Crystal  Symmetry  System  experiment  Method  Volume [Å³/atom]
Mg4Si3GeN8  P1  uniaxial strain ε = +2.4% along [010]  -  PET-OMAD-S+D3(BJ) (machine-learned potential)  10.8
OsO2  P42/mnm  -  volume 10.75 Å³/atom (diffraction)  r2SCAN-L  10.9
AgScAu2Si2  Amm2  -  -  r2SCAN+SOC  17.5
MgCdHg2Te4  Pm  -  -  DFT (PBEsol)  34.1
Li2Zn2AsP  Cm  uniaxial strain ε = -1.2% along [100]  -  SevenNet-l3i5 (machine-learned potential)  16.1
MnTe  Cmc21  biaxially strained by +2.4% in the (100) plane  unstrained MnTe (P63/mmc): volume 25.08 Å³/atom (diffraction)  HSE06 hybrid DFT  33.3
Ti4WRu3  P4/mmm  -  -  AM05  14.4
Ga2Al2PSb3  Fmm2  -  -  r2SCAN meta-GGA  26.7